At the rVV10 level, Hf$_{4}$S$_{7}$Te in Pm shows a mean atomic volume of 24 Å³ per atom.
At the DFT-PBEsol level, Ga$_{2}$AlP$_{3}$ (gallium aluminum phosphide) in I-4m2 (under 1.5 GPa) shows a mean atomic volume of 20 Å³ per atom.
At the MACE-MPA-0 (machine-learned potential) level, GeSi10C in P3m1 (-3% biaxial strain in the (0001) plane) shows a mean atomic volume of 18 Å³ per atom.
According to DFT-r2SCAN, B1 BaTe has a mean atomic volume of 44 Å³ per atom. As measured, it has a volume of 42.62 Å³/atom (diffraction).
At the DFT-r2SCAN level, the Li-Cu-Bi compound Li$_{2}$CuBi in F-43m shows a mean atomic volume of 17 Å³ per atom.
According to PET-OMat-S (machine-learned potential), La$_{4}$CdNiO$_{4}$ (lanthanum cadmium nickel oxide) in Cmmm has a mean atomic volume of 22 Å³ per atom.
According to r²SCAN+D3(BJ)+SOC, BaSrS2O8 in R-3 (at 5 GPa) has a mean atomic volume of 13 Å³ per atom.
At the DFT-HSE06 level, BaFeRhP$_{2}$ (barium iron rhodium phosphide) in I-4m2 shows a mean atomic volume of 19 Å³ per atom.
According to PET-OMat-S (machine-learned potential), the Nb-Mo compound Nb$_{5}$Mo$_{3}$ in P4/mmm (under 4.5 GPa) has a mean atomic volume of 17 Å³ per atom.
At the rev-vdW-DF2 level, AlNH$_{2}$ in P3m1 shows a mean atomic volume of 10 Å³ per atom.
According to DFT-HSE06, Al$_{2}$Ga$_{2}$AsSb$_{3}$ in Pmm2 has a mean atomic volume of 27 Å³ per atom.
According to r²SCAN+SOC, the Ta-Zn-Al compound Ta$_{2}$ZnAl in Amm2 has a mean atomic volume of 16 Å³ per atom.
According to BEEF-vdW, LaIr3Zn2 in P6/mmm has a mean atomic volume of 18 Å³ per atom.
At the PET-MAD-S 1.6 (machine-learned potential) level, Ba$_{4}$GeS$_{5}$ in I4 shows a mean atomic volume of 31 Å³ per atom.
According to DFT-PBEsol, the Sc-Zn-Ga compound ScZnGa$_{5}$ in P4/mmm has a mean atomic volume of 17 Å³ per atom.
According to DFT-PBEsol, KCdSb (potassium cadmium antimonide) in P4/nmm has a mean atomic volume of 31 Å³ per atom.
According to DFT-r2SCAN, CaZrSi$_{2}$O$_{7}$ in C2 has a mean atomic volume of 12 Å³ per atom. In experiments on it, the volume is 12.38 Å³/atom (diffraction).
According to DFT-r2SCAN, Cu$_{2}$OSe in Cc has a mean atomic volume of 15 Å³ per atom.
At the DFT-PBEsol level, NbMoPd in P4/nmm (+1% biaxial strain in the (001) plane) shows a mean atomic volume of 16 Å³ per atom.
According to rVV10, SO$_{2}$ in P2$_{1}$ (remark: doubtful: two programs disagree under rVV10) has a mean atomic volume of 18 Å³ per atom. Measurements on SO2 (Aea2) find a volume of 18.45 Å³/atom (143 K, diffraction).
According to rMS-RPBEl, BaWS$_{4}$ (barium tungsten sulfide) in I4$_{1}$/a has a mean atomic volume of 31 Å³ per atom.
At the DFT (LDA) level, CaGeBr4 in C2/m shows a mean atomic volume of 29 Å³ per atom.
At the DFT-HSE06 level, RbScO$_{2}$ (rubidium scandium oxide) in P6$_{3}$/mmc shows a mean atomic volume of 15 Å³ per atom. As measured, RbScO2 (P63/mmc) has a volume of 14.63 Å³/atom (diffraction).
At the DFT-r2SCAN level, 2H-CuAlO$_{2}$ (uniaxial strain ε = -1.5% along [1-100]) shows a mean atomic volume of 10 Å³ per atom. When unstrained CuAlO2 (P63/mmc) is measured, the volume is 9.99 Å³/atom (diffraction).
According to DFT-r2SCAN, the Zr-Cu-Sn compound ZrCuSn in P-6m2 has a mean atomic volume of 19 Å³ per atom.
According to mBEEF, La$_{2}$Al$_{2}$Se (lanthanum aluminum selenide) in R-3m has a mean atomic volume of 27 Å³ per atom.
According to vdW-DF-cx, NbTe$_{2}$ (niobium telluride) in R3m has a mean atomic volume of 26 Å³ per atom. When NbTe2 (C2/m) is measured, the volume is 26.20 Å³/atom (diffraction).
According to DFT-HSE06, the Ti-Pt compound TiPt$_{5}$ in Cmmm has a mean atomic volume of 15 Å³ per atom.
At the r²SCAN+rVV10 level, SnCdSeTe in Pmc2$_{1}$ shows a mean atomic volume of 28 Å³ per atom.
At the DFT-PBEsol level, Ca$_{2}$Au$_{2}$AsP in P3m1 shows a mean atomic volume of 21 Å³ per atom.
At the DFT-r2SCAN level, Sc3InO in Pm-3m shows a mean atomic volume of 17 Å³ per atom.
At the vdW-DF3-opt2 level, CaGaN (calcium gallium nitride) in P4/nmm shows a mean atomic volume of 16 Å³ per atom. Experimentally, it has a volume of 16.05 Å³/atom (diffraction).